compound	space group	system	theory	remark	result	experiment
CFe2SiTb	Cmcm	-	r2SCAN	-	spin polarisation of a current along its best direction 0.00 %; largest altermagnetic splitting 0.00 eV; mean altermagnetic splitting 0.000 eV; lead of the best altermagnetic order over the best other -121.7 meV per magnetic atom	-
Cu3FS	P31c	-	HSE06+D3	-	computed band gap 1.57 eV	-
HfMnMo2	P4mm	-	r2SCAN	-	computed band gap 0.00 eV	-
CuOSeY	P4/nmm	-	r2SCAN	-	volume 16.4 Å³ per atom	-
MoN6Tc2Zn2	Cm	-	AFQMC on the volume (with the RPA's size correction)	-	volume by AFQMC 10.41 Å³ per atom; correction by AFQMC to the volume 1.6 %; bulk modulus by AFQMC 282 GPa	-
Ba2CrN4Sc	Cmcm	-	r2SCAN	-	energy of formation -1.11 eV per atom	-
CoNi8Si2	Immm	-	r2SCAN	-	energy of formation -0.25 eV per atom	-
As2K2Nb	Ibam	-	r2SCAN	the magnetic order is undecided	net moment 0.00 μB per atom	-
CoNiSi	Pnma	double counting: fixed, bands: pbesol, kelvin: 600	PBEsol+DMFT at 600 K with a fixed double counting	-	magnetic ions' share of the states at the poorer edge of the gap by DMFT, taken as 0 if there is no gap or a wide band sets it 0.00 %	-
F7FeNi2	P21212	-	r2SCAN+U	-	largest atomic moment 4.08 μB; magnetisation 0.00 T; lead of parallel spins over the best other order -52 meV per magnetic atom	-
Br7CdLi7Mn6S7	R3	-	r2SCAN+U+rVV10	-	density 3.23 g/cm³; energy above competing phases 66 meV/atom	-
ScIn4N5	Pm	-	r2SCAN	-	volume 14.7 Å³ per atom	-
BiMoSbSe5	P1	-	r2SCAN+rVV10	-	volume 26.5 Å³ per atom	-
BiLaO5Ru	Imm2	-	r2SCAN+rVV10	-	net moment 0.00 μB per atom	-
LiSc4AlO8	F-43m	no spin	r2SCAN+U	-	energy of formation -3.56 eV per atom	-
cubic double perovskite AgBr6Cs2In	-	-	HSEsol	-	computed least direct gap 1.24 eV; density 4.93 g/cm³; energy above competing phases 5 meV/atom	optical gap = 2.36 eV (powder, diffuse reflectance)